Simulation summary

Compound	Symmetry	Case	expt.	Theory	Remark	Result
PbZn11W12O48	C2	-	-	r2SCANh	-	enthalpy of formation -2.10 eV atom⁻¹
MgZr$_{8}$(100) surface	I4/mmm	-	-	r²SCAN	-	E$_{surf}$ 1.61 J m⁻²
Rb$_{16}$Hg$_{7}$NiF$_{32}$	Pmmm	-	-	r2SCAN0	-	theoretical band gap E$_{g}$ 4.70 eV
MnGa$_{7}$Al$_{24}$N$_{32}$	Cm	-	-	r²SCAN	-	volume per atom 10.7 Å³ per atom
ordered CuIn$_{0.5}$Al$_{0.5}$S$_{2}$	I$\bar{4}$	-	-	r2SCAN+rVV10	-	elastic shear modulus 31 GPa; Young's modulus E 83 GPa
Na7Al2Sb5	P21/m	-	-	HSE	-	theoretical minimum direct energy gap 0.92 eV; theoretical band gap with SOC 0.73 eV
LaOS	Cmce	-	-	r2SCAN+rVV10	-	D$_{calc}$ 5.35 g/cc; decomposition energy (negative if stable) -1 meV/atom; E$_{coh}$ per atom 6.33 eV atom⁻¹
ordered InTe$_{0.5}$S$_{2.5}$	P1	-	-	r2SCAN+rVV10	-	magnetic moment 0.00 μ_B/atom
BaAu$_{2}$Bi$_{2}$	P2$_{1}$/m	-	-	r²SCAN	-	magnetic moment 0.00 μ_B/atom
Ca$_{2}$InAsN$_{4}$	P2$_{1}$	-	-	HSE	-	theoretical band gap E$_{g}$ 2.73 eV
BiIn3Te2	P-3m1	-	-	r2SCAN+rVV10	-	enthalpy of formation -0.27 eV atom⁻¹
Sc2CuAl3	P63/mmc	-	-	r²SCAN	-	elastic shear modulus 75 GPa; Young's modulus E 181 GPa
Bi$_{3}$RuO$_{7}$(001) surface	C222$_{1}$	-	-	r2SCAN+rVV10	from the mean of two faces 1.0 eV apart; about 0.7 eV more on a face of like energy	electron affinity (semilocal DFT) 4.50 eV; semilocal IP 4.82 eV
Fe5Ge	P-3m1	(11-20) surface, slab: large	-	r²SCAN	-	oxygen adsorption energy calculated with the r²SCAN functional -1.244 eV
SbAsSe$_{3}$	Pnma	-	-	G0W0 with spin-orbit coupling	-	theoretical band gap E$_{g}$ 0.93 eV
NaLiBi(100) surface	Pmmn	-	-	r2SCAN+rVV10	-	E$_{surf}$ 0.43 J m⁻²
Bi$_{2}$MnTe$_{4}$ (manganese bismuth telluride)	R$\bar{3}$m	-	-	vdW-DF-cx	-	magnetic moment 0.00 μ_B/atom
Hg$_{12}$Cd$_{11}$BeO$_{24}$(10$\bar{2}$) surface	C2/m	-	-	r²SCAN	-	E$_{surf}$ 0.44 J m⁻²
stannite Cu$_{2}$HgGeTe$_{4}$	I$\bar{4}$2m	-	-	HSEsol	-	theoretical band gap E$_{g}$ 0.41 eV
CdC$_{4}$N$_{2}$H$_{4}$Cl$_{2}$	C2/m	-	-	r2SCAN+rVV10	-	D$_{calc}$ 2.67 g/cc; decomposition energy (negative if stable) 196 meV/atom; E$_{coh}$ per atom 4.47 eV atom⁻¹
YSb$_{3}$S$_{6}$	P2$_{1}$/m	-	-	DD-RSH-CAM with spin-orbit coupling	-	theoretical minimum direct energy gap less the fundamental gap with the dielectric-dependent range-separated hybrid DD-RSH-CAM 0.02 eV
thallium indium disulfide-II	-	-	TlInS2 (layered, C2/c): smallest direct gap 2.58 eV (10 K, absorption and reflection spectroscopy)	HSE	-	theoretical minimum direct energy gap 1.90 eV
Sc3VN4	Cmmm	-	-	r²SCAN	-	D$_{calc}$ 4.71 g/cc; decomposition energy (negative if stable) 47 meV/atom; E$_{coh}$ per atom 6.42 eV atom⁻¹; density of states at the Fermi energy 0.15 per eV per atom
La$_{3}$Zn$_{9}$Al$_{2}$	Immm	-	-	r2SCAN+rVV10	-	volume per atom 19.2 Å³ per atom